Calculated properties

potarite (PdHg) (P4/mmm), shear strain of +4.5% between the [100] and [001] directions
functional: MACE-MPA-0 (machine-learned potential)
strain energy per atom: 5.931 meV per atom
σ_shear: 2.339 GPa

PtSeS (P2/m), P2/m ordering, 67% unlike pairs
functional: PET-MAD-S 1.6 (machine-learned potential)
remark: doubtful: it includes the strain energy of another functional's geometry
heat of formation: -0.47 eV atom⁻¹

ScKSnS4 (Imma)
functional: r2SCAN meta-GGA
remark: doubtful
direction-averaged hole mass m_h (harmonic mean): 1.478 m0

Sr2Si3 (Cmcm)
functional: PET-OMat-S (machine-learned potential)
lowest optical phonon frequency at Γ (imaginary shown as negative): -96.84 1/cm

ordered W0.25Mo0.75SSe0.5Te0.5 (P3m1), P3m1 ordering, 8% unlike pairs
functional: r2SCAN+D3(BJ)
computed energy gap: 0.00 eV

C15 NbCo2, +3% uniaxial deformation along [001]
functional: TM
electronic density of states near the Fermi level (within about 0.2 eV): 1.575 states/eV per atom
strain energy per atom: 9.373 meV per atom
uniaxial stress (tension positive): 8.091 GPa

davemaoite (CaSiO3) (Pm-3m), biaxial ε_∥ = -2.25%, (001) plane
functional: SevenNet-0 (machine-learned potential)
average volume per atom: 9.1 Å3/atom
observed: unstrained CaSiO3 (P-1): volume = 12.18 Å³/atom (diffraction)

wurtzite ZnS (P63mc), +3% biaxial strain in the (11-20) plane
functional: Stillinger-Weber (force field)
strain energy per atom: 10.55 meV per atom
average in-plane stress (tensile positive): 2.887 GPa